Simulation summary

[DFT (PBE)] face-centered cubic niobium: density of states within about 0.2 eV of the Fermi energy = 1.531 states/eV per atom, ⟨v_F⟩ = 4.883 10⁵ m/s
[optB86b-vdW] ordered PtTiGe0.5Si1.5 (space group Pm, monoclinic) (remark: doubtful: it includes the strain energy of another functional's geometry): heat of formation = -0.53 eV/atom
[DFT (PBE)] AlGa2P3 (space group Imm2, orthorhombic): volume per atom = 21.2 Å^3/atom
[DFT (PBE)] Si2GeP4 (space group P21/m), +3% uniaxial strain along [001]: volume per atom = 22.8 Å^3/atom
[rigid-ion Morse (force field)] ordered Ge0.5Sn0.5O2 (space group Cmmm, orthorhombic), +3% axial strain in the [010] direction: volume per atom = 10.9 Å^3/atom
[DFT (LDA)] rutile hafnia: Voigt–Reuss–Hill shear modulus = 107.6 GPa, E_Hill = 281.3 GPa, elastic stiffness c11 = 294.9 GPa, elastic stiffness c12 = 220.4 GPa, elastic stiffness c13 = 169.9 GPa; vs expt.: HfO2 (P21/c): shear modulus = 109.2 GPa (powder, sonic resonance at room temperature); HfO2 (monoclinic, P21/c): Young's modulus = 240 GPa (298 K)
[DFT (PBE)] Ba4GaO8Ta (space group C2/m, monoclinic), +1.2% axial strain in the [100] direction: volume per atom = 16.4 Å^3/atom
[DFT (PBEsol)] La2LuO6Sc (space group Pm, monoclinic): computed band-gap energy = 3.40 eV
[DFT (PBE)] ordered PdSe0.75S1.25 (space group R3, rhombohedral), (0001) biaxial strain, ε_∥ = +1.6%, ε_⊥ = 0: density of states within about 0.4 eV of the Fermi energy = 0.609 states/eV per atom, E(ε) − E(0) = 5.542 meV atom⁻¹, mean biaxial stress (tension positive) = 2.787 GPa
[DFT (LDA)] AlAsGaN (space group P3m1, trigonal), -1.6% biaxial strain parallel to (0001) (remark: doubtful): ⟨v_F⟩ = 4.318 10⁵ m/s
[DFT (PBEsol)] MgZnO2 (space group R-3m), +3% uniaxial strain along [11-20]: ε(0) = 18.6
[DFT (PBEsol)] Co4GeSi3 (space group R3), at 12 GPa: volume per atom = 10.4 Å^3/atom